{"compound": "AgBi2ClS3", "space_group": "P2_1/m, no. 11", "method": "GGA-PBEsol", "lattice constant a [Å]": 7.643, "lattice constant b [Å]": 3.968, "lattice constant c [Å]": 10.69, "density [g/cm³]": 6.918, "mean distance to the nearest neighbour [Å]": 2.689, "β of the conventional cell [°]": 103.2, "experiment": "a = 7.765, b = 3.999, c = 10.829 Å (X-ray diffraction, on the paper's own axes)"}
{"compound": "LuSe4Ta", "space_group": "P2/c, no. 13", "system": "shear strain of +1.8% between the [001] and [010] directions", "method": "GGA-PBEsol", "electron effective mass [electron masses]": 1.30}
{"compound": "Ca2NPPb", "space_group": "P4/mmm, no. 123", "method": "SevenNet-l3i5 (machine-learned potential)", "formation energy [eV per atom]": -0.50}
{"compound": "AlRu6Ti", "space_group": "Pmm2, no. 25", "method": "GGA-PBEsol", "density [g/cm³]": 10.37, "mean distance to the nearest neighbour [Å]": 2.595, "lattice constant a [Å]": 4.288, "lattice constant b [Å]": 5.373, "lattice constant c [Å]": 4.736, "mean distance from the Ru site to its 12 nearest neighbours [Å]": 2.683}
{"compound": "Br2I4In2Ti", "space_group": "C2/m, no. 12", "method": "GGA-PBEsol", "theoretical band gap [eV]": 0.61}
{"compound": "C4H12Cl2CoN20", "space_group": "P4nc, no. 104", "system": "4 GPa", "method": "HSE", "lowest optical phonon at the zone centre (negative if imaginary) [cm⁻¹]": 63.48}
{"compound": "BaCuLaMg2", "space_group": "P4/mmm, no. 123", "method": "LDA", "density of states within about 0.2 eV of the Fermi level [states/eV per atom]": 1.054}
{"compound": "AgInS2", "space_group": "R-3m", "method": "HSE", "volume [Å³ per atom]": 20.1, "experiment": "volume = 19.76 Å³/atom (diffraction)"}
{"compound": "In2N3Ti", "space_group": "Cmmm, no. 65", "method": "HSE", "theoretical band gap [eV]": 0.00}
{"compound": "Al4Ru2TaTi", "space_group": "P4mm, no. 99", "method": "HSE", "theoretical band gap [eV]": 0.00}
{"compound": "IrSn8", "space_group": "P-62m, no. 189", "method": "r2SCAN+rVV10", "formation energy [eV per atom]": 0.01}
{"compound": "BNi2Pd4Ti2", "space_group": "I4/mmm, no. 139", "method": "r²SCAN", "magnetic moment [μB per atom]": 0.32}